Calculated properties

AgC2N3 in Cmcm, #63 / r2SCAN+D3(BJ) / atomic volume 13.6 Å³/atom; vs observed: AgC2N3 (Pnma): volume = 14.53 Å³/atom (diffraction)
In6NP4As in R3 / GFN1-xTB (tight binding) / atomic volume 24.9 Å³/atom
ordered LuBr0.5Cl0.5I2 in Pm, #6 / rVV10 / atomic volume 35.4 Å³/atom
Co3CuAl2 in P4mm, #99, (001)-plane biaxial strain: -1.5% / GGA-PBEsol / atomic volume 11.3 Å³/atom
Pb2TiNbO6 in P4/mmm, #123, (001)-plane biaxial strain: +2% / HISS / atomic volume 12.9 Å³/atom
CaScAg2Pb2 in P-3m1 / r2SCAN+rVV10 / atomic volume 23.9 Å³/atom
SnCd4Se5 in I-4, #82 / DFT-LDA / atomic volume 29.1 Å³/atom
SrI2 in R-3m, #166 / rev-vdW-DF2 / atomic volume 45.3 Å³/atom; vs observed: SrI2 (Pbca): volume = 41.18 Å³/atom (diffraction)
Hf5Sc3In in Fmm2, #42 / GGA-PBEsol / atomic volume 21.8 Å³/atom
Ba2OTe in P4/nmm, #129 / GGA-PBEsol / atomic volume 30.9 Å³/atom; vs observed: volume = 31.49 Å³/atom (200 K, diffraction)
zinc-blende GaSb in F-43m, #216 / r²SCAN / atomic volume 28.8 Å³/atom
ScSn2NbO6 in Amm2, #38 / DFT-LDA / atomic volume 13.2 Å³/atom
HfMo3SSe5Te2 in Pm, #6 / rVV10 / atomic volume 23.1 Å³/atom
Ag2ZnPbSe4 in I-4 / PBEsol+D3(BJ) / atomic volume 25.5 Å³/atom
Ba3Al2MoO9 in P-3m1, #164, at 6 GPa / GGA-PBEsol / atomic volume 11.7 Å³/atom
Pb4PtS4Se in R-3m, #166 / GGA-PBEsol / atomic volume 23.6 Å³/atom
Au3NbSeTe3 in R3m, #160 / MS2 / atomic volume 29.0 Å³/atom
Au2AgSi in R-3m, #166 / HSE / atomic volume 16.9 Å³/atom
Zn2PbO4 in Cmmm, #65 / SevenNet-0 (machine-learned potential) / atomic volume 13.2 Å³/atom
Na3Ag2AuF6 in C2/m, #12, (001)-plane biaxial strain: +0.8% / SevenNet-0 (machine-learned potential) / atomic volume 16.6 Å³/atom
CsRbH2S2 in Pm, -0.75% biaxial strain in the (100) plane / r²SCAN / atomic volume 28.9 Å³/atom
NbOClBr2 in C2, #5, uniaxial strain ε = -1.6% along [100] / r2SCAN+D3(BJ) / atomic volume 24.9 Å³/atom
KAlO2 in Pna21 / TM / atomic volume 14.5 Å³/atom; vs observed: KAlO2 (Pbca): volume = 14.35 Å³/atom (300 K, diffraction)
Mg2Y3Sc in P4/mmm, #123, uniaxial strain ε = -3% along [100] / r²SCAN / atomic volume 28.1 Å³/atom
ordered Zn0.5Cd0.5Te in P-4m2, #115 / mBEEF / atomic volume 31.8 Å³/atom
Y2BiO2 in I4/mmm, #139, uniaxial strain ε = +3% along [100] / HSE / atomic volume 20.3 Å³/atom
Sr2PtRh3 in R-3m / r²SCAN / atomic volume 19.1 Å³/atom
3R-MoS2 in R3m, +3% uniaxial strain along [11-20] / BEEF-vdW / atomic volume 19.8 Å³/atom; vs observed: unstrained MoS2 (R3m): volume = 17.68 Å³/atom (diffraction)
ScPdCuSn in F-43m, #216 / r²SCAN / atomic volume 16.9 Å³/atom
3R graphite (C), uniaxial strain ε = +2% along [11-20] / GFN1-xTB (tight binding) / atomic volume 8.7 Å³/atom; vs observed: unstrained C (R-3m): volume = 8.74 Å³/atom (diffraction)
Pd3Al in Immm, #71 / PET-MAD-S 1.6 (machine-learned potential) / atomic volume 14.5 Å³/atom
PtNi3S6 in R3, #146 / HSE / atomic volume 15.3 Å³/atom